First-principles data

| formula | symmetry | case | theory | remark | result | experiment |
|---|---|---|---|---|---|---|
| Ca6NiSb2 | P-62m | Sn_Sb defect, substituted fraction x = 1/12 | DFT-HSE06 | - | substitution energy 1.23 eV | - |
| WSTe | Imm2 | sheet, 2 layers | optB88-vdW | - | computed minimum direct band gap 1.229 eV | - |
| (1 0 0)-oriented SrCo2N2 surface | I4/mcm | 12.0 Å thick film | DFT-r2SCAN | - | computed E_gap 0.00 eV | - |
| NbCoGe | F-43m | V_Nb[0] defect, supercell of 48 atoms | DFT-PBEsol | doubtful | computed width of the largest electronic gap close to EF 0.399 eV | - |
| (11-20)-oriented MgVN2 surface | R-3m | 5.8 Å thick film | DFT-r2SCAN | - | magnetic moment 0.25 μ_B/atom | - |
| (0 0 1)-oriented Nb6Mo5Mn surface | Immm | 13.4 Å thick film | SevenNet-l3i5 (machine-learned potential) | - | surface energy σ 2.19 J/m2 | - |
| TiNH | P4/nmm | - | DFT-PBEsol | - | average volume per atom 9.3 Å³/atom | - |
| CaNi2F6 | C2/m | - | DD-RSH-CAM | - | reflectivity R(λ = 589 nm) 1.968 %; index of refraction at 589 nm 1.326; k at 589 nm 0.000; index of refraction at 193 nm 1.348; k at 193 nm 0.000 | - |
| WRuCu2 | P4/mmm | - | MACE-MPA-0 (machine-learned potential) | - | average volume per atom 13.5 Å³/atom | - |
| LuWN3 | R3c | - | DFT (LDA) | doubtful: it includes the strain energy of another functional's geometry | formation enthalpy -1.28 eV atom⁻¹ | - |
| Lu2CAt2 | P-3m1 | two-dimensional structure, 3-layer-thick film | r2SCAN+SOC | doubtful | electron work function 3.85 eV | - |
| Rb2CdSe2O6 | R-3m | - | B3LYP | - | computed width of the largest electronic gap close to EF 5.609 eV; computed HOMO-LUMO gap 5.609 eV | band gap = 4.75 eV (powder, UV-vis diffuse reflectance) |
| rutile GeO2 | - | Ru_Ge defect, substituted fraction x = 1/8 | r2SCAN+D3(BJ) | - | substitution energy 2.31 eV | - |
| (0 1 0)-oriented Ag3SiTe4 surface | Pmn21 | 7.6 Å thick film | DFT-PBEsol | - | DOS within ~0.2 eV of EF 0.303 states/eV per atom | - |
| Ti2V5W5 | P3m1 | W_Ti[0] defect (14-fold site), 36 atoms per supercell, pure elements as reference | r2SCAN-L | doubtful: it includes the strain energy of another functional's geometry | defect formation enthalpy ΔHf -0.24 eV | - |
| rhombohedral As2Te3 | - | Li_Te defect (3-fold site), substituted fraction x = 1/21 | r2SCAN+rVV10 | - | computed width of the largest electronic gap close to EF 0.269 eV; computed HOMO-LUMO gap 0.000 eV | undoped As2Te3 (monoclinic, C2/m): band gap = 1.0 eV (0 K) |